| compound | space group | theory | result | experiment |
|---|---|---|---|---|
| RbAu | Cmcm, no. 63 | PBEsol | ρ_calc 6.75 g cm⁻³; D(EF) 0.04 per eV per atom | RbAu (CsCl type, Pm-3m): density 6.78 g/cm³ |
| CuGaI4 | Pban, no. 50 | r2SCAN | electron effective mass m* 0.38 m₀ | - |
| Rb2NaBiF6 | Fm-3m, no. 225 | r2SCAN | ρ_calc 4.73 g cm⁻³; energy above the convex hull of competing phases 16 meV atom⁻¹; cohesive energy Ec 3.85 eV per atom | - |
| LaOI | P4/nmm | r2SCAN | cell volume per atom 27.6 Å3/atom | volume 26.12 Å³/atom (diffraction) |
| GaAl11O17 | P63/mmc | r2SCAN+rVV10 | magnetization M 0.00 μB per atom | - |
| PtGaAl | P4/nmm, no. 129 | r2SCAN | photon-energy span of the hyperbolic band 0.00 eV; chroma C* 27; lightness L* 91; a* -5; CIELAB yellow-blue coordinate b* 27; minimum plasma energy over polarizations 6.93 eV | - |
| YRh3B2 | P6/mmm, no. 191 | r2SCAN | cell volume per atom 13.1 Å3/atom | - |
| CsRbPdC2 | P3m1 | r2SCAN | magnetization M 0.00 μB per atom | - |
| LiZnPS4 | I-4, no. 82 | r2SCAN+rVV10 | ρ_calc 2.63 g cm⁻³; cohesive energy Ec 3.52 eV per atom | - |
| HoZrSb | I4/mmm, no. 139 | r2SCAN | formation energy -0.92 eV per atom | - |
| Sc2UO6 | P-31m, no. 162 | r2SCAN | magnetization M 0.00 μB per atom | - |
| Hf10In3Sb3 | P-62m, no. 189 | r2SCAN | r.m.s. velocity on the Fermi surface 3.33 10⁵ m/s | - |